{"formula": "Fe5Co6Al", "sg": "Immm", "xc": "r2SCAN", "shear modulus G [GPa]": 121, "modulus of elasticity [GPa]": 303}
{"formula": "Ba2Ni3N2", "sg": "Aea2, orthorhombic", "xc": "r2SCAN", "shear modulus G [GPa]": 26, "modulus of elasticity [GPa]": 71}
{"formula": "Ca2SnCl6", "sg": "P-31m", "xc": "r2SCAN+rVV10", "shear modulus G [GPa]": 12, "modulus of elasticity [GPa]": 32}
{"formula": "Ba2Sc2O5", "sg": "Ima2, orthorhombic", "xc": "r2SCAN+rVV10", "shear modulus G [GPa]": 51, "modulus of elasticity [GPa]": 133}
{"formula": "Fe5Co24", "sg": "I-43m, cubic", "xc": "r2SCAN", "shear modulus G [GPa]": 71, "modulus of elasticity [GPa]": 191}
{"formula": "Mg2Sn", "sg": "P-62m, hexagonal", "experiment": "Mg2Sn (Fm-3m): shear modulus = 34.2 GPa (single crystal, isotropic average of measured single-crystal elastic constants)", "xc": "r2SCAN", "shear modulus G [GPa]": 23, "modulus of elasticity [GPa]": 60}
{"formula": "Fe6Ga2B", "sg": "Fm-3m, cubic", "xc": "r2SCAN", "shear modulus G [GPa]": 30, "modulus of elasticity [GPa]": 83}
{"formula": "Cu2ZnSe2S", "sg": "Cmc2_1, orthorhombic", "xc": "r2SCAN", "shear modulus G [GPa]": 17, "modulus of elasticity [GPa]": 46.3}
{"formula": "ZrSe2Cl2", "sg": "C2/m", "xc": "r2SCAN+rVV10", "shear modulus G [GPa]": 16, "modulus of elasticity [GPa]": 40}
{"formula": "Heusler Co2HfAl", "xc": "r2SCAN", "shear modulus G [GPa]": 109, "modulus of elasticity [GPa]": 267}
{"formula": "ordered Mg0.5Zn0.5Se0.5S0.5", "sg": "P3m1, trigonal", "xc": "r2SCAN+rVV10", "shear modulus G [GPa]": 23, "modulus of elasticity [GPa]": 61}
{"formula": "Sr3VO6", "sg": "P-1", "xc": "r2SCAN", "shear modulus G [GPa]": 30, "modulus of elasticity [GPa]": 82}
{"formula": "Sr6P3N", "sg": "Ia-3", "xc": "r2SCAN", "shear modulus G [GPa]": 16, "modulus of elasticity [GPa]": 42}
{"formula": "ordered In0.2Al0.8Sb", "sg": "Imm2, orthorhombic", "xc": "r2SCAN+rVV10", "shear modulus G [GPa]": 30, "modulus of elasticity [GPa]": 76}
{"formula": "Zr2N2Se", "sg": "P6_3/mmc, hexagonal", "xc": "r2SCAN", "shear modulus G [GPa]": 76, "modulus of elasticity [GPa]": 197}
{"formula": "Sc3Al5O12", "sg": "Ia-3d, cubic", "xc": "r2SCAN", "shear modulus G [GPa]": 112, "modulus of elasticity [GPa]": 282}
{"formula": "Y3AlC", "sg": "Pm-3m", "xc": "r2SCAN", "shear modulus G [GPa]": 70, "modulus of elasticity [GPa]": 163}
{"formula": "Ni5(SeO3)4Br2", "sg": "P-1, triclinic", "xc": "r2SCAN+U", "shear modulus G [GPa]": 30, "modulus of elasticity [GPa]": 78}
{"formula": "Sr3Sc2O6", "sg": "R-3c, rhombohedral", "xc": "r2SCAN", "shear modulus G [GPa]": 64, "modulus of elasticity [GPa]": 159}
{"formula": "GdNi2P2", "sg": "I4/mmm, tetragonal", "xc": "r2SCAN", "shear modulus G [GPa]": 91, "modulus of elasticity [GPa]": 228}
{"formula": "Ti5NbC5", "sg": "Cm, monoclinic", "xc": "r2SCAN", "shear modulus G [GPa]": 170, "modulus of elasticity [GPa]": 406}
{"formula": "DyNiZn", "sg": "P-62m, hexagonal", "xc": "r2SCAN", "shear modulus G [GPa]": 34, "modulus of elasticity [GPa]": 91}
{"formula": "NaBiO2", "sg": "C2/c, monoclinic", "xc": "r2SCAN", "shear modulus G [GPa]": 25, "modulus of elasticity [GPa]": 64}
{"formula": "ThAl4C4", "sg": "I4/m", "xc": "r2SCAN", "shear modulus G [GPa]": 113, "modulus of elasticity [GPa]": 279}